Within GGA-PBEsol, Cd<sub>3</sub>O<sub>5</sub>Zn<sub>2</sub> (I4/mmm, no. 139) is found to have a volume of 11.8 A^3/atom.
Within GGA-PBEsol, S<sub>5</sub>Ta<sub>2</sub> (P2/m, no. 10) (at 3 GPa) is found to have a volume of 23.0 A^3/atom.
Within Tersoff (force field), SiO2 (Ima2) (-1.2% biaxial strain in the (001) plane) is found to have a volume of 18.5 A^3/atom. Experimentally, unstrained SiO2 (P3221) has a volume of 12.56 Å³/atom (diffraction).
WMo₂ReS₈ (P6̄m2) (+2.4% (0001) biaxial strain) was studied in PBE+D3(BJ), where its volume equals 17.8 A^3/atom.
Within PET-MAD-S 1.6 (machine-learned potential), PbCdS2 (Pmn21) is found to have a volume of 24.6 A^3/atom.
AlN<sub>5</sub>Sc<sub>2</sub>Y<sub>2</sub> (Cm, no. 8) was studied in PET-OMat-S (machine-learned potential), where its volume equals 12.5 A^3/atom.
MgO (P4<sub>2</sub>/mnm, no. 136) (+1% uniaxial deformation along [001]) was studied in GGA-PBEsol, where its volume equals 12.4 A^3/atom. Experiment gives unstrained MgO (Fm-3m) a volume of 9.28 Å³/atom (77 K, diffraction).
MgZnO2 (P-6m2) was studied in GGA-PBEsol, where its volume equals 11.2 A^3/atom.
Pb<sub>2</sub>S<sub>6</sub>Ti (P-3m1, no. 164) was studied in PBE+D3(BJ), where its volume equals 21.9 A^3/atom.
ErTaO₄ (I4̄m2) was studied in PET-OMat-S (machine-learned potential), where its volume equals 14.8 A^3/atom. Measurements on ErTaO4 (P2/c) find a volume of 12.17 Å³/atom (diffraction).
Ga<sub>4</sub>Na (I4/mmm, no. 139) (+1% uniaxial deformation along [001]) was studied in AM05, where its volume equals 19.9 A^3/atom. When unstrained Ga4Na (I4/mmm) is measured, the volume is 20.17 Å³/atom (diffraction).
Within MEAM (force field), wurtzite AlN (P63mc) (-2.25% uniaxial strain along [11-20]) is found to have a volume of 10.4 A^3/atom. Measurements on unstrained AlN (P63mc) find a volume of 10.43 Å³/atom (diffraction).
CoMo<sub>2</sub>NiSi<sub>2</sub> (R-3m, no. 166) was studied in GGA-PBEsol, where its volume equals 14.2 A^3/atom.
4H-SZn (relaxed from P63mc) was studied in PBE+D3(BJ), where its volume equals 19.8 A^3/atom. When SZn (P63mc) is measured, the volume is 19.81 Å³/atom (4-layer polytype, diffraction).
Within PET-OMat-S (machine-learned potential), Al3AsSb2 (P3m1) is found to have a volume of 27.9 A^3/atom.
Within LDA, N<sub>2</sub>TaW (P3m1, no. 156) (-1% uniaxial deformation along [0001]) is found to have a volume of 12.0 A^3/atom.
Within PBE+D3(BJ), Se<sub>8</sub>TaTiZr<sub>2</sub> (C2/m, no. 12) (ε<sub>biax</sub> = -0.75% in the (100) plane) is found to have a volume of 22.2 A^3/atom.
Within LDA, InNaO (P4/mmm, no. 123) is found to have a volume of 15.7 A^3/atom.
Within Tersoff (force field), 4H-CSi (at 12 GPa) is found to have a volume of 9.6 A^3/atom. In experiments on CSi (24-layer polytype, R3m) at ambient pressure, the volume is 10.37 Å³/atom (diffraction).
Within GFN1-xTB (tight binding), AlAs<sub>2</sub>In (P-3m1, no. 164) (at 1 GPa) is found to have a volume of 21.1 A^3/atom.
rock-salt VO (Fm-3m) (+3% biaxial strain in the (110) plane) was studied in GGA-PBEsol, where its volume equals 9.3 A^3/atom. In experiments on unstrained VO (Fm-3m), the volume is 8.74 Å³/atom (diffraction).
AsTa (Fm-3m, no. 225) was studied in GGA-PBE, where its volume equals 18.3 A^3/atom.
Within GGA-PBE, cuprite Cu<sub>2</sub>O is found to have a volume of 13.5 A^3/atom. As measured, Cu2O (Pn-3m) has a volume of 12.96 Å³/atom (diffraction).
HfS<sub>4</sub>Ti (P-3m1, no. 164) (ε<sub>biax</sub> = +2% in the (0001) plane) was studied in PET-OMat-S+D3(BJ) (machine-learned potential), where its volume equals 20.6 A^3/atom.
Within PBE+D3(BJ), Ga<sub>2</sub>SSe (P-6m2, no. 187) is found to have a volume of 23.0 A^3/atom.
CsBr2F (P4/mmm) was studied in revTPSS, where its volume equals 34.3 A^3/atom.
PtAgCuAl (Pmmm) was studied in EAM (force field) (remark: doubtful: it relaxed to a cell whose proportions differ from the given one's by over 8%), where its volume equals 14.6 A^3/atom.
gamma-CuI (F-43m, no. 216) was studied in PET-OMAD-S (machine-learned potential), where its volume equals 26.4 A^3/atom. Measurements on it find a volume of 29.08 Å³/atom (diffraction).
Within PET-OMat-S (machine-learned potential), IrHf₂NbO₈ (Cmm2) (-2.4% [100] uniaxial strain) is found to have a volume of 12.0 A^3/atom.
Within PET-OMat-S (machine-learned potential), GeI<sub>3</sub>Tl (R3m, no. 160) is found to have a volume of 46.4 A^3/atom.
CoGe<sub>2</sub>O<sub>7</sub>Rb<sub>4</sub> (P-1, no. 2) was studied in PBE+U, where its volume equals 20.9 A^3/atom.
Within PET-OMat-S+D3(BJ) (machine-learned potential), AsLaO<sub>4</sub> (I4<sub>1</sub>/amd, no. 141) (at 4 GPa) is found to have a volume of 14.6 A^3/atom.